First-principles data

* AlB2-type MoB₂, gallium replacing molybdenum (Ga_Mo), site fraction 1/8: DFT (LDA) density of states within about 0.4 eV of the Fermi energy 0.474 states/eV per atom
* tetragonal Y₃AgCu₂(110) [P4/mmm], film 9.8 angstroms in thickness: DFT (LDA) density of states within about 0.2 eV of the Fermi energy 0.831 states/eV per atom
* Fe2PtPdNi2 [P4/mmm]: r2SCAN+rVV10 net magnetization 1.37 μ_B/atom
* cubic ZrNbW₄ [F4̄3m], hafnium replacing tungsten (Hf_W), site fraction 1/16: SCAN (remark: doubtful: it includes the strain energy of another functional's geometry) substitution energy E_sub 0.19 eV
* hexagonal LaRu₂Ga₃ [P6/mmm], germanium replacing gallium (Ge_Ga), site fraction 1/18: vdW-DF-cx density of states within about 0.4 eV of the Fermi energy 0.797 states/eV per atom
* tetragonal LaSb(110) [P4/mmm], film 17.5 angstroms in thickness: DFT (LDA) (remark: doubtful) density of states within about 0.2 eV of the Fermi energy 0.483 states/eV per atom
* double perovskite La₂FeCoO₆(112̄0) [R3̄], film 5.4 angstroms in thickness: DFT (r2SCAN) surface energy γ 1.11 J/m^2
* triclinic Ba₄Te₂PS₇ [P1], dopants far apart: hybrid DFT (HSE06) calculated largest eigenvalue gap in the neighborhood of the Fermi level 1.274 eV, calculated energy separation between the highest filled and lowest empty states 1.274 eV
* monoclinic NbMo₂Pt₂Si₆ [Cm]: DFT (r2SCAN) bulk modulus B_0 193 GPa
* tetragonal Mg₄PdAl(100) [I422], film 13.4 angstroms in thickness: DFT (r2SCAN) average nearest-neighbour interatomic distance 2.706 angstrom, distance between the top and bottom atomic planes of the slab 11.84 angstrom, minimum atomic pair distance r_min 2.593 angstrom
* tetragonal BaTiO₃ [P4mm], sulfur replacing oxygen (S_O) (next to 1 Ti), doped with 16.7% sulfur: evGW0@r2SCAN (remark: doubtful: the cell's symmetry or starting geometry may have kept it from a lower structure) calculated largest eigenvalue gap in the neighborhood of the Fermi level 2.067 eV, calculated energy separation between the highest filled and lowest empty states 2.067 eV [observed: undoped BaTiO3 (P4mm): band gap = 3.25 eV]
* orthorhombic MgNi₂O₄ [Cmcm], neutral fluorine interstitial defect (Fᵢ), 42 atoms per supercell: r2SCAN+rVV10 density of states within about 0.4 eV of the Fermi energy 0.229 states/eV per atom, net spin magnetisation per cell 13 Bohr magnetons, maximum site-projected spin moment 1.185 Bohr magnetons
* YIrZn [Cmcm], Pt substituting for Ir, 1 in 12: N12 (remark: doubtful: it includes the strain energy of another functional's geometry) substitution energy E_sub -0.79 eV
* Ra2TeH2, (101) film, about 8 Å thick (on the ordered crystal's own axes), with I for the outermost H: HSE12s electron affinity (EA) 1.77 eV
* dehydroxylated pyrophyllite (Al2Si4O11) [P-1]: HSE06+D3 a 5.188 angstrom, unit-cell parameter b 5.190 angstrom, c-axis length 9.568 angstrom, theoretical density 2.558 g/cm3, average nearest-neighbour interatomic distance 1.626 angstrom, mean layer spacing 9.399 angstrom [observed: a = 5.191 Å (powder X-ray diffraction, on the paper's own axes)]
* MoN [P31c], Pt substituting for Mo (site 1 of 2), 1 in 24: DFT (r2SCAN) (remark: doubtful: a reported test of magnetic order or of stability may not show what is said of it) substitution energy E_sub 4.11 eV
* monoclinic SnGe₆STe₆ [Cm], neutral oxygen interstitial defect (Oᵢ), vs. pure elements, 42 atoms/cell: DFT-PBEsol defect formation energy -0.48 eV
* tetragonal SrLa₄Pt₄(100) [I4/m], film 19.1 angstroms in thickness: r2SCAN+D3(BJ) surface energy γ 0.91 J/m^2
* corundum-type In₂S₃, tellurium replacing sulfur (Te_S), site fraction 1/24: MS0 calculated largest eigenvalue gap in the neighborhood of the Fermi level 0.791 eV, calculated energy separation between the highest filled and lowest empty states 0.791 eV [observed: undoped In2S3 (β, I41/amd): band gap = 2.0 eV (direct)]
* tetragonal Y₅AgIn₄(101) [P4/mmm], film 10.5 angstroms in thickness: MS-PBEl (remark: doubtful: it includes the strain energy of another functional's geometry) surface energy γ 1.20 J/m^2
* orthorhombic Zn₆SeTe₅ [Pmm2], cadmium replacing zinc (Cd_Zn) (site 1 of 4), site fraction 1/12: GW (G0W0 from r2SCAN) calculated largest eigenvalue gap in the neighborhood of the Fermi level 2.128 eV, calculated energy separation between the highest filled and lowest empty states 2.128 eV
* tetragonal YbPb(110) [P4/mmm], film 12.5 angstroms in thickness: DFT-PBEsol surface energy γ 0.67 J/m^2
* Co2Ag2CuRu [C2/m]: DFT (r2SCAN) density of states within about 0.4 eV of the Fermi energy 0.598 states/eV per atom, spin polarization around the Fermi energy -45.71 %, maximum site-projected spin moment 2.085 Bohr magnetons
* orthorhombic W₅Ag₃ [Immm]: MS1 density of states within about 0.2 eV of the Fermi energy 0.640 states/eV per atom